Simulation summary

## AgSn2 (Fm-3m)
r2SCAN+SOC results
mean atomic volume: 25 A^3/atom

## Sc2CS (P63/mmc, hexagonal)
mBEEF results
mean atomic volume: 16 A^3/atom

## Ba2Ti3O8 (C2/m, monoclinic)
r2SCAN results
mean atomic volume: 14 A^3/atom

## ScPt6In (P4/mmm)
PBEsol results
mean atomic volume: 16 A^3/atom

## ZnIn3PTe2Se2 (P1, triclinic)
PET-MAD-S 1.6 (machine-learned potential) results
mean atomic volume: 30 A^3/atom

## PdPt2Sb2 (R-3m, rhombohedral)
AM05 results
mean atomic volume: 20 A^3/atom

## SnTaGe2 (P3m1, trigonal)
PET-OMat-S (machine-learned potential) results
mean atomic volume: 24 A^3/atom

## SnPbSe2 (P63mc, hexagonal)
BEEF-vdW results
mean atomic volume: 37 A^3/atom

## n = 2 Ruddlesden–Popper Sr3Ti2O7
r2SCAN results
mean atomic volume: 13 A^3/atom
measured: volume 12.92 Å³/atom (diffraction)

## YGa4AlN6 (P3m1, trigonal)
PBEsol results
mean atomic volume: 12 A^3/atom

## ordered In0.25Al0.75Bi (Cm, monoclinic)
PET-OMAD-S (machine-learned potential) results
mean atomic volume: 33 A^3/atom

## Ga4As3Bi (P-43m)
r2SCAN0 results
mean atomic volume: 24 A^3/atom

## NbPd5Zn (P4/mmm)
HSE06 results
mean atomic volume: 16 A^3/atom

## Ba4N2FBr (R-3m, rhombohedral)
r2SCAN+SOC results
mean atomic volume: 26 A^3/atom

## ordered Mg0.5Zn0.5O (I41/amd, tetragonal), -0.8% uniaxial strain along [001]
WC results
mean atomic volume: 10 A^3/atom

## CoSi2 (I4/mcm, tetragonal), at 6 GPa
HSE06 results
mean atomic volume: 11 A^3/atom
measured: CoSi2 (Fm-3m) at ambient pressure: volume 12.87 Å³/atom (diffraction)